Computed values

| Compound | Space group | Case | Theory | Calculated direct gap E_g,dir [eV] | expt. |
|---|---|---|---|---|---|
| theta-Al2O3 | C2/m | (100) surface, 5.7 Å film | HSE06@PBE | 6.077 | bulk Al2O3 (α, R-3c): band gap 8.8 eV (direct) |
| (010) brookite titania surface | Pbca, orthorhombic | slab thickness = 13.8 Å | DFT (r2SCAN) | 2.685 | bulk TiO2 (brookite, Pbca): band gap 3.2 eV (direct) |
| (100) orthorhombic Al3N2As surface | Imm2, orthorhombic | slab thickness = 9.9 Å | r²SCAN+SOC | 1.782 | - |
| (10-10) trigonal Al3In3P3Sb2As surface | P31m, trigonal | slab thickness = 12.6 Å | B3LYP | 1.873 | - |
| AlAs | - | (10-10) film, about 14 Å thick, with Sb for the outermost As | LAK | 1.358 | - |
| Sn2GeSe6 | P-31m | sheet, 1 layer | HSE06@PBE | 1.428 | - |
| (11-20) trigonal MoSnCdO6 surface | P312, trigonal | slab thickness = 5.3 Å | HSE06@PBE | 4.144 | - |
| InGaS3 | R32 | - | HSE06@PBE | 1.193 | InGaS3 (P61): band gap 2.73 eV (imaging spectroscopic ellipsometry) |